First-principles data

Calculations on rhombohedral Sc2SeO [R-3m] with r2SCAN+D3(BJ) yield a volume of 15.1 Å³ per atom.

With r2SCAN+rVV10, we obtain for tetragonal Cu4Si [I4/m] (+2.25% uniaxial strain along [001]) a volume of 11.5 Å³ per atom.

Calculations on full-Heusler Co2MnGa with PET-OMat-S (machine-learned potential) yield a volume of 11.5 Å³ per atom.

Calculations on rhombohedral MgCdZnS3 [R3m] with TPSS yield a volume of 23.0 Å³ per atom.

Calculations on WMo2SSe5 [Cm] with BEEF-vdW yield a volume of 22.0 Å³ per atom.

Calculations on cubic PtZnAgSb [F-43m] with PBEsol yield a volume of 17.5 Å³ per atom.

With HSE06, we obtain for orthorhombic Ti8PbGe3 [Imm2] (at 2.5 GPa) a volume of 16.0 Å³ per atom.

Calculations on monoclinic Cs2HfCl4Br2 [C2/m] with optB88-vdW yield a volume of 32.0 Å³ per atom.

With HSE12, we obtain for cubic HfAuZn2 [F-43m] a volume of 16.9 Å³ per atom.

Calculations on LaGdY2Bi2 [C2/m] with SevenNet-0 (machine-learned potential) yield a volume of 30.8 Å³ per atom.

Calculations on rhombohedral TiSiC2 [R3m] (+1% biaxial strain in the (0001) plane) with SCAN+rVV10 yield a volume of 11.8 Å³ per atom.

Calculations on In2AlNSb2 [P3m1] with HSE06 yield a volume of 25.8 Å³ per atom.

Calculations on monoclinic ZrSn2S2Se4 [C2/m] (at 2 GPa) with HSE06+D3(BJ) yield a volume of 22.5 Å³ per atom.

Calculations on rhombohedral CaTiO3 [R3c] with PBEsol yield a volume of 11.2 Å³ per atom. Experiment gives CaTiO3 (Pnma) a volume of 11.17 Å³/atom (298 K, diffraction).

With PET-MAD-S 1.6 (machine-learned potential), we obtain for trigonal CsSrInBr6 [P312] a volume of 43.1 Å³ per atom.

With r2SCAN+D3(BJ)-ATM+SOC, we obtain for rhombohedral VSn2S3Se3 [R3] a volume of 23.3 Å³ per atom.

With GFN1-xTB (tight binding), we obtain for cubic B4As3P [P-43m] a volume of 12.8 Å³ per atom.

With PBEsol, we obtain for tetragonal CaFI [P4/nmm] a volume of 23.8 Å³ per atom.

Calculations on trigonal RbGaPH [P3m1] with LDA yield a volume of 20.1 Å³ per atom.

Calculations on tetragonal IrNiCu [I4mm] with PET-OMat-S (machine-learned potential) yield a volume of 12.5 Å³ per atom.

Calculations on tetragonal Ta2Ge [I4/mcm] with r2SCAN yield a volume of 16.8 Å³ per atom.

With OFR2, we obtain for rhombohedral Pt3Ag5 [R-3m] a volume of 15.9 Å³ per atom.

With HSE06, we obtain for Ni2In-type Zr2Al a volume of 20.5 Å³ per atom.

Calculations on orthorhombic HfTiSi [Ima2] with HSE06 yield a volume of 17.0 Å³ per atom.